DFT results

Calculations on Ag1 Be1 Na1 Se4 Si1 in No. 82 with r2SCAN (remark: without LO-TO splitting) yield a highest zone-center phonon frequency of 488 cm⁻¹. Calculations on Ta1 Ti1 W2 in No. 44 with HSEsol yield a density of states within about 0.4 eV of the Fermi level of 0.700 states/eV per atom. With r2SCAN, we obtain for B1 In2 P3 in No. 119 (-1.5% uniaxial deformation along [001]) a lattice constant a of 3.791 Å, a lattice constant c of 16.96 Å, a density of 4.543 g/cm³, a mean distance to the nearest neighbour of 2.314 Å, a shortest distance from P to its first shell of neighbours of 2.152 Å and a longest distance from P to its first shell of neighbours of 2.476 Å. Calculations on Cd3Zn4Se7 in R3 with PET-OMat-S (machine-learned potential) yield a volume of 26 Å³ per atom. Calculations on Cu3Au-type HfPt3 (ε_biax = -2.25% in the (001) plane) with r²SCAN+D3(BJ)-ATM+SOC yield a computed band gap of 0.0 eV. With PBEsol, we obtain for La2 Zn1 in No. 123 a lowest optical phonon at the zone centre (negative if imaginary) of 46.30 cm⁻¹. Calculations on Al1 Ga1 P2 in No. 166 (ε_biax = +2% in the (0001) plane) with PBEsol yield a lowest optical phonon at the zone centre (negative if imaginary) of 57.76 cm⁻¹. With PBEsol, we obtain for rock salt indium arsenide (ε_biax = +2% in the (001) plane) a volume of 23 Å³ per atom. Measurements on unstrained InAs (F-43m) find a volume of 27.79 Å³/atom (diffraction).